DFT results

According to r2SCAN, a (010)-oriented surface of HfTi2N2 (space group Immm, no. 71) has a work function of 3.06 eV.
According to r2SCAN+rVV10, calcium lanthanum sulfide (space group I-42d, no. 122) has a bulk modulus B0 of 71 GPa.
According to HSE06, MgZrO3 (space group R-3) has a calculated minimum direct band gap of 6.24 eV.
According to PBEsol, from the optical spectrum, dichromium carbide (space group P-31m, no. 162) (wavelength: 633, thickness: 10) has an intraband plasma frequency of 3.98 eV.
According to r2SCAN+U, LiMnFeF6 (space group P321, no. 150) has a formation energy from the elements of -2.88 eV per atom.
At the r2SCAN level, a (110)-oriented surface of AgZnInTe3 (space group I-42d, no. 122) shows an E_surf of 0.28 J m-2.
According to r2SCAN, Heusler ScCu2Al has a ρ of 5.66 g/cm3, an E_hull (compound itself excluded from the hull) of -17 meV per atom, a cohesive energy Ec of 4.28 eV per atom and a DOS at EF of 0.36 per eV per atom.
According to r2SCAN, Al2TeS2 (space group I4_1md, no. 109) has a r2SCAN-BTE κl ∥ a at 300 K of 5.01 W/mK, a component of the lattice thermal conductivity tensor along b at 300 K (DFT-r2SCAN, BTE) of 5.01 W/mK, a lattice thermal conductivity along the c axis at 300 K (BTE, r2SCAN) of 5.36 W/mK, a Λ50 at 300 K (phonon BTE, r2SCAN) of 177.1 nm, an isotopically pure average lattice thermal conductivity at 300 K (r2SCAN, BTE) of 5.21 W/mK and a 4-phonon to total scattering rate ratio for heat-carrying modes (phonon BTE, r2SCAN, 300 K) of 9.8 %.
At the r2SCAN level, the (0001) surface of Na2Pb(BO3)2 (space group R-3) shows an E_surf of 0.40 J m-2.
According to r2SCANh, Mg4VO5 (space group R-3m) has a calculated E_gap of 3.07 eV.
At the r2SCAN's bands fitted to HSE06's (with spin-orbit coupling) level, ZnAlSbTe (space group Pmn2_1, no. 31) (temperature: 600, bands: hse06, carriers: holes, doping: 19) shows a band gap used in the calculation (HSE06 with spin-orbit coupling) of 1.98 eV.
According to a fit to the RPA's screening (on r2SCAN's bands), P4Se5 (space group P21) has a range-separation parameter μ of 1.19 Å⁻¹.
At the r2SCANh level, ErGaO3 (space group P63cm) (remark: 4f levels left out) shows a calculated minimum direct band gap of 4.61 eV.
At the r2SCAN level, Pd4AuCd (space group C2/m, no. 12) shows a modulus of rigidity of 48 GPa and an E-modulus of 131 GPa.
According to r2SCAN+U, TlCrTeO6 (space group P-31c) has a formation energy from the elements of -1.48 eV per atom.
At the r2SCAN+rVV10 level, Zn5In2Te8 (space group C2) (temperature: 300) shows a maximum directional lattice thermal conductivity at 300 K from the Boltzmann transport equation with r2SCAN of 5.36 W/mK, an isotopically pure average lattice thermal conductivity at 300 K (r2SCAN, BTE) of 4.66 W/mK, a 4-phonon to total scattering rate ratio for heat-carrying modes (phonon BTE, r2SCAN, 300 K) of 12.7 %, a Λ50 at 300 K (phonon BTE, r2SCAN) of 106.3 nm, a r2SCAN-BTE κl ∥ a at 300 K of 5.10 W/mK and a component of the lattice thermal conductivity tensor along b at 300 K (DFT-r2SCAN, BTE) of 3.35 W/mK.
According to r2SCAN, InAl2N3 (space group Cmc21) has a maximum directional lattice thermal conductivity at 300 K from the Boltzmann transport equation with r2SCAN of 65.11 W/mK and a κL(isotopically pure)/κL(natural) − 1 (r2SCAN, 300 K) of 0.31 %.
At the the Bethe-Salpeter equation for an X-ray absorption spectrum (on r2SCAN's bands) level, Li8SiO6 (space group P63cm) shows a X-ray absorption cross section at the first maximum of the oxygen K edge from the Bethe–Salpeter equation of 3.05 Mb.
According to r2SCAN, Hg2CdZnS4 (space group I-42m, no. 121) has a maximum directional lattice thermal conductivity at 300 K from the Boltzmann transport equation with r2SCAN of 1.43 W/mK.
According to r2SCAN, SrGeN (space group P4/nmm) has a ρ of 5.19 g/cm3, an E_hull (compound itself excluded from the hull) of 55 meV per atom, a cohesive energy Ec of 4.16 eV per atom and a DOS at EF of 0.20 per eV per atom.
According to r2SCAN, CdAlSbTe (space group R3m) has a volume of 32.1 A^3/atom.
At the r2SCAN+U level, Zn2Fe3CrO8 (space group R-3m, no. 166) shows a lowest optical phonon frequency at Γ of 124 cm⁻¹.
According to Boltzmann equation in r2SCAN, Ca2Mn3O8 (space group C2/m, no. 12) (remark: without scattering by spins) has a highest-to-lowest directional ratio of lattice thermal conductivity κl at 300 K obtained by solving the BTE with r2SCAN force constants of 1.63, a κ_lat along the lowest-conductivity axis (T = 300 K, BTE, r²SCAN) of 11.93 W/mK and a lattice thermal conductivity (κxx + κyy + κzz)/3 at 300 K in r2SCAN of 16.05 W/mK.
Experimentally, CuInO2 (R-3m) has a volume of 13.60 Å³/atom (diffraction). At the HSE06 level, 3R-copper indium oxide shows a volume of 13.7 A^3/atom.